{"compound": "SrCu4As2", "space_group": "R-3m", "method": "HSE12s", "D(E) averaged from about 0.2 eV below to about 0.2 eV above EF [states/eV per atom]": 0.095}
{"compound": "CaAg", "space_group": "Cmcm", "method": "r²SCAN", "D(E) averaged from about 0.2 eV below to about 0.2 eV above EF [states/eV per atom]": 0.558, "avg. Fermi velocity vF [10⁵ m/s]": 5.508, "directionally averaged bare plasma frequency [eV]": 5.056, "ρ × λ (directional average) [10⁻¹⁶ Ω m²]": 13.45}
{"compound": "NbGa", "space_group": "Cmcm", "system": "-1.5% biaxial strain parallel to (010), zero out-of-plane strain", "method": "r²SCAN", "remark": "doubtful: the average over energy may be far from the value at the Fermi level itself, and can even change the other way", "D(E) averaged from about 0.2 eV below to about 0.2 eV above EF [states/eV per atom]": 0.238}
{"compound": "Si4C3Ge", "space_group": "P-43m", "system": "P = 8 GPa", "method": "HSE06", "D(E) averaged from about 0.2 eV below to about 0.2 eV above EF [states/eV per atom]": 0.070}
{"compound": "TiPd2Cd", "space_group": "P4/mmm", "method": "vdW-DF-cx", "D(E) averaged from about 0.2 eV below to about 0.2 eV above EF [states/eV per atom]": 0.838, "avg. Fermi velocity vF [10⁵ m/s]": 3.172}
{"compound": "W2TiSiC4", "space_group": "P3m1", "system": "(0001) biaxial strain, ε = -1%", "method": "r²SCAN+rVV10", "D(E) averaged from about 0.2 eV below to about 0.2 eV above EF [states/eV per atom]": 0.455}
{"compound": "ScLaPt2Al2", "space_group": "P-3m1", "method": "WC", "D(E) averaged from about 0.2 eV below to about 0.2 eV above EF [states/eV per atom]": 0.747}
{"compound": "LuAgO", "space_group": "P4/nmm", "method": "HISS", "D(E) averaged from about 0.2 eV below to about 0.2 eV above EF [states/eV per atom]": 0.145}
{"compound": "IrCuAl2", "space_group": "Fm-3m", "method": "r²SCAN+rVV10", "D(E) averaged from about 0.2 eV below to about 0.2 eV above EF [states/eV per atom]": 0.344, "avg. Fermi velocity vF [10⁵ m/s]": 8.510}
{"compound": "rhodium aluminide (RhAl)", "space_group": "P2/m", "method": "rev-vdW-DF2", "D(E) averaged from about 0.2 eV below to about 0.2 eV above EF [states/eV per atom]": 0.586}
{"compound": "YCo4Ga", "space_group": "F-43m", "method": "mBEEF", "D(E) averaged from about 0.2 eV below to about 0.2 eV above EF [states/eV per atom]": 1.069, "electron spin polarization in an energy window around EF [%]": -52.12, "largest atomic spin magnetic moment [Bohr magnetons]": 1.337, "measured": "YCo4Ga (alloy, P6/mmm): ordered moment = 1.6 μB (for Co, 2 K, powder neutron diffraction)"}
{"compound": "TiRhP", "space_group": "P-62m", "method": "PBEsol", "D(E) averaged from about 0.2 eV below to about 0.2 eV above EF [states/eV per atom]": 0.550, "shear modulus (VRH average) [GPa]": 107.0, "E_VRH [GPa]": 277.1, "elastic constant C11 [GPa]": 378.3, "elastic constant C12 [GPa]": 159.6, "elastic constant C13 [GPa]": 156.9}
{"compound": "BaMgCu2", "space_group": "R-3m", "system": "on the lattice of BaMgAu2", "method": "HSE06", "D(E) averaged from about 0.2 eV below to about 0.2 eV above EF [states/eV per atom]": 0.467, "avg. Fermi velocity vF [10⁵ m/s]": 6.643}
{"compound": "D03 triiron silicide", "system": "-3.6% strain applied along the [110] axis", "method": "rMS-RPBEl", "D(E) averaged from about 0.2 eV below to about 0.2 eV above EF [states/eV per atom]": 0.752, "avg. Fermi velocity vF [10⁵ m/s]": 2.852, "electron spin polarization in an energy window around EF [%]": -17.07, "largest atomic spin magnetic moment [Bohr magnetons]": 2.513, "strain energy Es [meV atom⁻¹]": 11.85, "tension-positive uniaxial stress [GPa]": -8.107, "measured": "unstrained Fe3Si (DO3 ordered, Fm-3m): ordered moment = 1.35 μB (for Fe, polarized neutron diffraction)"}
{"compound": "SrIn5", "space_group": "P6/mmm", "system": "+3.38% shear deformation between [11-20] and [0001]", "method": "r²SCAN", "D(E) averaged from about 0.2 eV below to about 0.2 eV above EF [states/eV per atom]": 0.469, "strain energy Es [meV atom⁻¹]": 1.867, "σ_shear [GPa]": 0.620}
{"compound": "zirconium disulfide (ZrS2)", "space_group": "P63mc", "system": "lattice fixed to that of VS2", "method": "rVV10", "D(E) averaged from about 0.2 eV below to about 0.2 eV above EF [states/eV per atom]": 0.288}
{"compound": "NbMo2", "space_group": "P4/mmm", "method": "MS2", "remark": "doubtful", "D(E) averaged from about 0.2 eV below to about 0.2 eV above EF [states/eV per atom]": 0.499}
{"compound": "ScLa2Y", "space_group": "I-4m2", "method": "r²SCAN+SOC", "remark": "doubtful: the average over energy may be far from the value at the Fermi level itself, and can even change the other way", "D(E) averaged from about 0.2 eV below to about 0.2 eV above EF [states/eV per atom]": 1.815}
{"compound": "SnSiGe2", "space_group": "P3m1", "system": "P = 1.5 GPa", "method": "WC", "D(E) averaged from about 0.2 eV below to about 0.2 eV above EF [states/eV per atom]": 0.104}
{"compound": "BaIr2Ni", "space_group": "R3m", "method": "r²SCAN", "D(E) averaged from about 0.2 eV below to about 0.2 eV above EF [states/eV per atom]": 0.948, "avg. Fermi velocity vF [10⁵ m/s]": 1.086}
{"compound": "TaNbMo8", "space_group": "Cmmm", "method": "LDA", "D(E) averaged from about 0.2 eV below to about 0.2 eV above EF [states/eV per atom]": 0.504}
{"compound": "TiWRu2", "space_group": "Cmcm", "method": "HSE06", "D(E) averaged from about 0.2 eV below to about 0.2 eV above EF [states/eV per atom]": 0.618}
{"compound": "Y2MgAl", "space_group": "P4/mmm", "method": "optB88-vdW", "D(E) averaged from about 0.2 eV below to about 0.2 eV above EF [states/eV per atom]": 0.683, "avg. Fermi velocity vF [10⁵ m/s]": 2.909}
{"compound": "Ga2Al2N3Sb", "space_group": "Cmm2", "method": "LAK", "D(E) averaged from about 0.2 eV below to about 0.2 eV above EF [states/eV per atom]": 0.281}
{"compound": "Ti2PtAl3", "space_group": "R-3m", "method": "HISS", "remark": "doubtful: a missing or small moment may come from starting with too little spin, or none", "D(E) averaged from about 0.2 eV below to about 0.2 eV above EF [states/eV per atom]": 0.466}
{"compound": "Nb2Pt", "space_group": "I4/mcm", "method": "PBEsol", "D(E) averaged from about 0.2 eV below to about 0.2 eV above EF [states/eV per atom]": 0.951}
{"compound": "Al3Ti3In2", "space_group": "Amm2", "system": "lattice fixed to that of Mg3Ti3In2", "method": "PBEsol", "D(E) averaged from about 0.2 eV below to about 0.2 eV above EF [states/eV per atom]": 0.829, "electron spin polarization in an energy window around EF [%]": -3.75, "largest atomic spin magnetic moment [Bohr magnetons]": 0.281}
{"compound": "La3RhAl3Ge2", "space_group": "P-62m", "method": "HISS+SOC", "D(E) averaged from about 0.2 eV below to about 0.2 eV above EF [states/eV per atom]": 0.213}
{"compound": "TaNb3AsP3", "space_group": "Pmm2", "method": "PBEsol", "D(E) averaged from about 0.2 eV below to about 0.2 eV above EF [states/eV per atom]": 0.126, "shear modulus (VRH average) [GPa]": 114.7, "E_VRH [GPa]": 289.0, "Poisson's ratio (Hill)": 0.259, "longitudinal wave speed cL in a polycrystal [km s⁻¹]": 6.570, "transverse elastic wave velocity in the polycrystal [km s⁻¹]": 3.745}
{"compound": "MgNi3S4", "space_group": "P-43m", "method": "optB88-vdW", "D(E) averaged from about 0.2 eV below to about 0.2 eV above EF [states/eV per atom]": 0.880}
{"compound": "MoPAs", "space_group": "C2/m", "method": "OFR2", "D(E) averaged from about 0.2 eV below to about 0.2 eV above EF [states/eV per atom]": 0.256}
{"compound": "NbVW", "space_group": "P4/nmm", "method": "r²SCAN", "D(E) averaged from about 0.2 eV below to about 0.2 eV above EF [states/eV per atom]": 1.075, "directionally averaged bare plasma frequency [eV]": 6.334, "intraband plasma frequency ωp (E ∥ ab) [eV]": 7.115, "ħω_p,c [eV]": 4.369, "ρ × λ (directional average) [10⁻¹⁶ Ω m²]": 6.367, "product of resistivity and electron mean free path in the ab plane [10⁻¹⁶ Ω m²]": 5.087}